DFT results

compound & symmetry & experiment & method & result \\
\hline
Au$_3$KS$_2$ & R$\bar{3}$m & - & HSEsol & calculated E$_g$ (direct) 2.19 eV; crystallographic density D$_x$ 6.74 g/cm³ \\
CrNbO$_4$ & I4$_1$md & CrNbO4 (alloy, P42/mnm): band gap = 2.39 eV (UV-vis diffuse reflectance) & HSE06 & calculated E$_g$ (direct) 3.56 eV \\
AlSiTe$_3$ & P$\bar{3}$1m & - & HSE06 & calculated E$_g$ (direct) 1.86 eV \\
Br$_4$Cl$_3$Cr$_3$Te & P3m1 & - & HSE06 & calculated E$_g$ (direct) 2.73 eV \\